{"formula": "ordered Cd0.5Zn0.5Te", "sg": "R3m, no. 160", "case": "-1.2% (0001) biaxial strain", "xc": "HSE06@PBE", "calculated bandgap [eV]": 1.35}
{"formula": "Sr2ZrSnO6", "sg": "I4/m, no. 87", "case": "-2% (110) biaxial strain", "xc": "DFT (PBEsol)", "lattice parameter c [angstrom]": 8.079, "density [g cm⁻³]": 6.108, "mean nearest-neighbour distance [angstrom]": 2.139, "minimum distance from Sr to its nearest neighbors [angstrom]": 2.561, "first-shell Sr bond distance (max.) [angstrom]": 2.847, "ε_⊥ (normal to the (110) plane) [%]": 1.311}
{"formula": "NbTiMoN3", "sg": "Amm2", "case": "+0.8% biaxial strain in the (001) plane", "xc": "DFT (PBEsol)", "calculated bandgap [eV]": 0.00}
{"formula": "Sb2PAs", "sg": "P-4m2, no. 115", "xc": "DFT (PBE)", "calculated bandgap [eV]": 0.00}
{"formula": "AlN", "sg": "F-43m", "case": "+1% uniaxial strain along [001]", "xc": "RPBE", "calculated minimum direct energy gap [eV]": 4.098, "experimental value": "AlN (F-43m): smallest direct gap = 5.93 eV (film, spectroscopic ellipsometry)"}
{"formula": "CaZnCl4", "sg": "P2/m, no. 10", "xc": "PBE+D3(BJ)", "G_Hill [GPa]": 10.62, "Young's modulus (Voigt–Reuss–Hill average) [GPa]": 27.32, "Poisson's ratio (Voigt–Reuss–Hill average)": 0.287}
{"formula": "WMoS2Se2", "sg": "P-6m2, no. 187", "xc": "r²SCAN+D3(BJ)", "hole effective mass (harmonic mean over directions) [m₀]": 0.771, "G_Hill [GPa]": 40.88, "Young's modulus (Voigt–Reuss–Hill average) [GPa]": 98.93, "elastic stiffness coefficient c11 [GPa]": 220.3, "elastic stiffness coefficient c12 [GPa]": 50.40}
{"formula": "PdAu2In3", "sg": "Cmmm, no. 65", "xc": "PET-OMAD-S (machine-learned potential)", "remark": "doubtful: it relaxed to a cell whose proportions differ from the given one's by over 8%", "ΔE_f [eV atom⁻¹]": -0.21}
{"formula": "rock-salt GaP", "sg": "Fm-3m", "xc": "DFT (PBE)", "bulk modulus B [GPa]": 88, "experimental value": "GaP (F-43m): bulk modulus = 88 GPa (293 K)"}
{"formula": "OsRh3B8", "sg": "Amm2, no. 38", "case": "-2.4% biaxial strain in (001), no Poisson relaxation", "xc": "DFT (LDA)", "density of states within about 0.4 eV of the Fermi energy [states/eV per atom]": 0.408, "strain energy [meV per atom]": 23.01, "mean in-plane stress σ_∥ (positive = tensile) [GPa]": -18.36}
{"formula": "BAl7N8", "sg": "P3m1, no. 156", "xc": "DFT (PBE)", "m_e* [m₀]": 0.38}
{"formula": "Pb2SnTiO6", "sg": "Pmm2, no. 25", "case": "same cell size and shape as Ba2SnTiO6", "xc": "DFT (PBE)", "mean nearest-neighbour distance [angstrom]": 2.071, "average distance from the Pb site to its 12 nearest neighbors [angstrom]": 2.940}
{"formula": "Sr2CuO2I2", "case": "isolated sheet, under an in-plane biaxial strain of -1%", "xc": "DFT (PBEsol)", "remark": "doubtful", "density of states within about 0.2 eV of the Fermi energy [states/eV per atom]": 0.184}
{"formula": "MnFe2", "sg": "Fmmm, no. 69", "case": "-0.8% (010) biaxial strain", "xc": "PET-OMat-S (machine-learned potential)", "V/N [A^3/atom]": 11.1}
{"formula": "WBiBr", "sg": "P-6m2, no. 187", "xc": "DFT (PBE)", "density of states within about 0.2 eV of the Fermi energy [states/eV per atom]": 0.837}
{"formula": "β-NaS", "xc": "GW (G₀W₀@PBE)", "calculated bandgap [eV]": 2.92}